monoclinic MnCuSi (#8) / GGA-PBEsol (remark: doubtful) / V/N 11.4 Å3/atom
tetragonal Ba$_{2}$Cu$_{4}$Sn$_{3}$Bi (#115) / r²SCAN / V/N 24.1 Å3/atom
rhombohedral P$_{2}$S$_{2}$Se (#166) / rev-vdW-DF2 / V/N 19.1 Å3/atom
tetragonal Cs$_{2}$N$_{3}$I (#127) / SevenNet-0 (machine-learned potential) / V/N 32.6 Å3/atom
tetragonal KAlSe$_{2}$ (#122), at 4 GPa / GGA-PBEsol / V/N 24.5 Å3/atom
monoclinic IrPb$_{2}$ (#12) / MACE-MPA-0 (machine-learned potential) / V/N 23.8 Å3/atom
monoclinic Zn$_{2}$Ga$_{2}$N$_{2}$SO (#6) / r²SCAN / V/N 13.4 Å3/atom
rhombohedral PdNi$_{3}$GeSi$_{3}$ (#146), -1% uniaxial strain along [11-20] / r²SCAN / V/N 12.3 Å3/atom
β-Li3N (P63/mmc) / r²SCAN / V/N 8.4 Å3/atom [experiment: Li3N (P6/mmm): volume 11.36 Å³/atom (diffraction)]
tetragonal SO$_{2}$ (#141) / LDA / V/N 10.5 Å3/atom [experiment: SO2 (Aea2): volume 18.45 Å³/atom (143 K, diffraction)]
PtNi7 (P-6m2), +1% uniaxial strain along [11-20] / MEAM (force field) / V/N 11.6 Å3/atom
tetragonal Cu$_{9}$Zn$_{2}$Ge (#123) / HISS / V/N 12.5 Å3/atom
Cd2ZnS2Se (P3m1), at 3 GPa / r²SCAN / V/N 23.4 Å3/atom
monoclinic NbMoSn$_{2}$S$_{8}$ (#12) / r²SCAN / V/N 22.8 Å3/atom
cubic ScSn$_{2}$TaO$_{6}$ (#225) / r²SCAN / V/N 13.4 Å3/atom
trigonal CoRuNiSi$_{6}$ (#156) / OFR2 / V/N 13.4 Å3/atom
orthorhombic AuSi$_{2}$ (#61) / MACE-MPA-0 (machine-learned potential) / V/N 17.6 Å3/atom
Sn4Ge4SeSTe6 (Pm), -2% biaxial strain in the (001) plane / GGA-PBEsol / V/N 26.5 Å3/atom
monoclinic C$_{2}$H$_{6}$Cu (#14) / HSE06+D3(BJ) / V/N 7.5 Å3/atom
rhombohedral Fe$_{3}$AlN$_{4}$ (#160), -1.2% biaxial strain in the (0001) plane / GGA-PBEsol / V/N 9.4 Å3/atom
orthorhombic HfCoSi (#62), -2.4% biaxial strain in the (001) plane / PET-OMat-S (machine-learned potential) / V/N 14.1 Å3/atom
NiSe2 (P-3m1) / rev-vdW-DF2 / V/N 17.9 Å3/atom [experiment: NiSe2 (Pa-3): volume 17.65 Å³/atom (diffraction)]
cubic TaSTe (#216) / r²SCAN / V/N 24.8 Å3/atom
CuCd2ScTe4 (C2) / GGA-PBEsol / V/N 31.8 Å3/atom
cubic LaTiO3 (Pm-3m), at 8 GPa / GGA-PBEsol / V/N 11.5 Å3/atom [experiment: LaTiO3 (Pm-3m) at ambient pressure: volume 12.05 Å³/atom (diffraction)]
D022 Pd$_{3}$In / r²SCAN / V/N 16.1 Å3/atom
triclinic ordered Cs$_{2}$Tl$_{2}$Te$_{2}$Se$_{0.5}$S$_{0.5}$ (#2) / GGA-PBEsol / V/N 41.2 Å3/atom
V2Ga (Cmcm) / r2SCAN+D3(BJ)-ATM / V/N 13.4 Å3/atom
rhombohedral CsKInBi (#160) / PET-OMAD-S (machine-learned potential) / V/N 42.4 Å3/atom
orthorhombic Ga$_{3}$B$_{5}$N$_{6}$As$_{2}$ (#25) / r2SCAN+D3(BJ) / V/N 13.6 Å3/atom
rhombohedral Ru$_{5}$Al$_{2}$ (#166) / GGA-PBEsol / V/N 13.6 Å3/atom
L12 TiPd$_{3}$ (#221) / r²SCAN / V/N 14.7 Å3/atom [experiment: volume 13.94 Å³/atom (diffraction)]